Computed values

HSE06 run on monoclinic In2CaBa2Sb4(010) (space group C2/m, no. 12), 7.7-Å-thick slab (remark: doubtful) finished: electronic density of states near the Fermi level (within about 0.2 eV) = 0.239 states/eV per atom
PET-OMAD-S (machine-learned potential) run on orthorhombic Ag2H2F5 (space group Immm, no. 71) finished: volume = 13.1 A^3/atom
PBEsol run on hexagonal ZnLaMg (space group P-62m, no. 189) finished: electronic density of states near the Fermi level (within about 0.2 eV) = 0.932 states/eV per atom, polycrystalline shear modulus in the Voigt-Reuss-Hill approximation = 22.86 GPa, polycrystalline Young's modulus (Hill) = 59.12 GPa, C11 = 67.13 GPa, C12 = 35.00 GPa, C13 = 36.05 GPa
HSEsol run on ordered Mg0.5Zn0.5Sn3O4, 2D form (remark: doubtful) finished: ionization energy = 3.79 eV
HSE06 run on chalcopyrite CdGeP2 (space group I-42d, no. 122), Ca incorporated on the Cd sublattice, sublattice concentration 1/8 finished: calculated widest DOS gap near the Fermi level EF = 1.719 eV, calculated HOMO-LUMO gap = 1.719 eV [experimental value: undoped CdGeP2 (I-42d): band gap 1.8 eV]
r2SCAN run on Ca2BiF (space group P21/c), (001) surface, 13.8 Å film finished: calculated direct band gap = 1.462 eV
PBEsol run on orthorhombic AgY2Se (space group Cmcm, no. 63) finished: θD^el = 258.1 K
PBEsol run on rhombohedral Zn2CaTeO6 (space group R3, no. 146), F incorporated on the O sublattice (site 1 of 2), sublattice concentration 1/24 finished: cell spin magnetic moment = 0.987 Bohr magnetons, maximum spin magnetic moment on a single atom = 0.180 Bohr magnetons